Calculated properties

Formula; Symmetry; System; Method; Remark; Result; lab value
AlGaZn2Ca; I-4m2, tetragonal; Cd replacing Zn, site fraction 1/10; DFT (r2SCAN); -; "lattice parameter a 4.102 Å; cell parameter along the c axis 11.37 Å; mean distance between the dopant and its 5 nearest neighbours 2.689 Å; ΔV_atom/V_atom 1.901 %"; -
boron monoselenide; -; Si replacing B in a sheet, site fraction 1/32; DFT (r2SCAN); -; "lattice parameter a 3.278 Å; thickness d from the bottommost to the topmost atom 3.700 Å; mean separation between the doped site and its nearest neighbour (NN) 1.945 Å; per-atom area change ΔA/A0 1.013 %"; -
In2AsBi; P-4m2, tetragonal; Sn replacing Bi, site fraction 1/8; DFT (r2SCAN); -; "lattice parameter a 4.525 Å; cell parameter along the c axis 6.460 Å; mean distance between the dopant and its 4 nearest neighbours 2.776 Å; ΔV_atom/V_atom -0.595 %"; -
Cu2SiS3; Cmc21; Sn substituting for Cu, 1 in 12; DFT (r2SCAN); -; "lattice parameter a 10.94 Å; b-axis lattice constant 6.432 Å; cell parameter along the c axis 6.184 Å; mean distance between the dopant and its 4 nearest neighbours 2.736 Å; ΔV_atom/V_atom 3.791 %"; -
Al3Zr5N; P63/mcm, hexagonal; S replacing N, site fraction 1/4; DFT (r2SCAN); -; "lattice parameter a 8.214 Å; cell parameter along the c axis 5.791 Å; mean distance between the dopant and its 6 nearest neighbours 2.533 Å; ΔV_atom/V_atom 2.326 %"; -
hexagonal InGaO3; P63/mmc; Re substituting for Ga, 25% Re; DFT (r2SCAN); -; "lattice parameter a 3.349 Å; cell parameter along the c axis 12.19 Å; mean distance between the dopant and its 5 nearest neighbours 2.002 Å; ΔV_atom/V_atom 2.247 %"; -
MoSnIn2O8; Cmmm, orthorhombic; -; DFT (r2SCAN); -; "lattice parameter a 6.687 Å; b-axis lattice constant 6.942 Å; cell parameter along the c axis 6.397 Å"; -
AlInO3; R3, rhombohedral; Si replacing Al (site 2 of 2), site fraction 1/8; DFT (PBEsol); -; "lattice parameter a 5.087 Å; cell parameter along the c axis 15.00 Å; mean distance between the dopant and its 6 nearest neighbours 1.833 Å; ΔV_atom/V_atom 0.268 %"; -
Al3CoSc2; P63/mmc, hexagonal; -; DFT (r2SCAN); -; "lattice parameter a 5.262 Å; cell parameter along the c axis 8.234 Å"; -
GeBiTe3; P-1, triclinic; As replacing Ge, site fraction 1/6; DFT (r2SCAN); -; "lattice parameter a 4.330 Å; b-axis lattice constant 6.186 Å; cell parameter along the c axis 12.24 Å; mean distance between the dopant and its 6 nearest neighbours 3.033 Å; ΔV_atom/V_atom 1.054 %"; -
AlFeLa2O6; R-3, rhombohedral; -; DFT (r2SCAN); not the ground state; "lattice parameter a 5.489 Å; cell parameter along the c axis 13.28 Å"; -
ZrCuNaTe3; Pnma, orthorhombic; -; hybrid DFT (HSE06); -; "lattice parameter a 14.70 Å; b-axis lattice constant 4.108 Å; cell parameter along the c axis 11.04 Å; D_calc 5.585 g/cm3; nearest-neighbor distance averaged over all atoms 2.814 Å; minimum atomic pair distance r_min 2.625 Å"; a = 14.34, b = 4.06, c = 10.93 Å (single crystal, 113 K, single-crystal X-ray diffraction, on the paper's own axes)
WRuO5; Amm2, orthorhombic; P replacing O (next to 2 Ru and 1 W), site fraction 1/20; DFT (r2SCAN); -; "lattice parameter a 3.725 Å; b-axis lattice constant 3.841 Å; cell parameter along the c axis 13.15 Å; mean distance between the dopant and its 3 nearest neighbours 2.325 Å; ΔV_atom/V_atom 4.715 %"; -
Y4SiAs2Se; I-4m2, tetragonal; Sb replacing As (site 2 of 2), site fraction 1/8; DFT (r2SCAN); -; "lattice parameter a 5.845 Å; cell parameter along the c axis 11.70 Å; mean distance between the dopant and its 6 nearest neighbours 2.987 Å; ΔV_atom/V_atom 1.343 %"; -
ordered RbSbS0.5Se1.5; P1, triclinic; -; hybrid DFT (HSE06); -; "lattice parameter a 6.851 Å; b-axis lattice constant 7.001 Å; cell parameter along the c axis 7.154 Å"; -
D019 Fe3Ge; P63/mmc; Ni substituting for Fe, 8.33% Ni; DFT (r2SCAN); -; "lattice parameter a 5.163 Å; cell parameter along the c axis 4.218 Å; mean distance between the dopant and its 12 nearest neighbours 2.573 Å; ΔV_atom/V_atom -0.450 %"; -
ZnRh3La2P4; P-4m2, tetragonal; Mg replacing Zn, site fraction 1/4; DFT (r2SCAN); -; "lattice parameter a 4.226 Å; cell parameter along the c axis 9.725 Å; mean distance between the dopant and its 4 nearest neighbours 2.564 Å; ΔV_atom/V_atom 0.634 %"; -
CuNi; C2/m, monoclinic; -; DFT (PBEsol); -; "lattice parameter a 9.103 Å; b-axis lattice constant 2.472 Å; cell parameter along the c axis 4.313 Å; D_calc 9.384 g/cm3; nearest-neighbor distance averaged over all atoms 2.436 Å; β (conventional cell) 116.9 degrees"; -
ZnCuPtTa; F-43m, cubic; Mn replacing Pt, site fraction 1/8; DFT (r2SCAN); -; "lattice parameter a 6.146 Å; mean distance between the dopant and its 8 nearest neighbours 2.585 Å; ΔV_atom/V_atom -0.961 %"; -
arsenic telluride; -; freestanding sheet; DFT (r2SCAN); -; "lattice parameter a 4.049 Å; thickness d from the bottommost to the topmost atom 6.900 Å"; -
ordered Rb0.5K0.5SrI3; R3, rhombohedral; -; DFT (PBEsol); -; "lattice parameter a 8.646 Å; cell parameter along the c axis 21.95 Å"; -
scheelite-type strontium molybdate; -; Cr replacing Mo, site fraction 1/4; hybrid DFT (HSE06); -; "lattice parameter a 5.375 Å; cell parameter along the c axis 12.13 Å; mean distance between the dopant and its 4 nearest neighbours 1.633 Å; ΔV_atom/V_atom -1.079 %"; -
Ni2ScSb; Fm-3m, cubic; -; DFT (PBEsol); -; "lattice parameter a 6.171 Å; D_calc 8.030 g/cm3; nearest-neighbor distance averaged over all atoms 2.672 Å; minimum atomic pair distance r_min 2.672 Å"; -
titanium dioxide-II; -; Te replacing Ti, site fraction 1/8; hybrid DFT (HSE06); -; "lattice parameter a 4.623 Å; b-axis lattice constant 5.531 Å; cell parameter along the c axis 4.964 Å; mean distance between the dopant and its 6 nearest neighbours 2.110 Å; ΔV_atom/V_atom 4.617 %"; -
Hf3Ta4NbC8; Cm; N substituting for C (site 2 of 8), 1 in 24; DFT (r2SCAN); -; "lattice parameter a 5.538 Å; b-axis lattice constant 3.196 Å; cell parameter along the c axis 20.99 Å; mean distance between the dopant and its 6 nearest neighbours 2.299 Å; ΔV_atom/V_atom -0.165 %"; -
HfP2S6; Fdd2, orthorhombic; Si replacing P, site fraction 1/8; DFT (r2SCAN); -; "lattice parameter a 7.962 Å; b-axis lattice constant 11.51 Å; cell parameter along the c axis 21.74 Å; mean distance between the dopant and its 4 nearest neighbours 2.155 Å; ΔV_atom/V_atom -0.172 %"; -
Sc6As5Se; C2/m, monoclinic; -; DFT (r2SCAN); -; "lattice parameter a 6.702 Å; b-axis lattice constant 11.61 Å; cell parameter along the c axis 6.703 Å; D_calc 4.886 g/cm3; nearest-neighbor distance averaged over all atoms 2.710 Å; β (conventional cell) 109.5 degrees"; -
IrNaK2H6; Fm-3m, cubic; Cd replacing Ir, site fraction 1/4; DFT (r2SCAN); -; "lattice parameter a 8.119 Å; mean distance between the dopant and its 6 nearest neighbours 1.915 Å; ΔV_atom/V_atom 3.743 %"; -
Rh3RuCa2Si4; P-4m2, tetragonal; -; DFT (r2SCAN); -; "lattice parameter a 4.103 Å; cell parameter along the c axis 9.917 Å"; -
RhTa3; Pm-3n, cubic; -; DFT (r2SCAN); -; lattice parameter a 5.144 Å; -
HgCuAgGeSe4; I-4, tetragonal; -; DFT (r2SCAN); -; "lattice parameter a 5.919 Å; cell parameter along the c axis 11.33 Å"; -
ZnCoIrY2; Imm2, orthorhombic; -; DFT (r2SCAN); -; "lattice parameter a 4.147 Å; b-axis lattice constant 8.269 Å; cell parameter along the c axis 5.582 Å; D_calc 8.578 g/cm3; nearest-neighbor distance averaged over all atoms 2.592 Å; mean bond length at the Co site for 10-fold coordination 2.829 Å"; -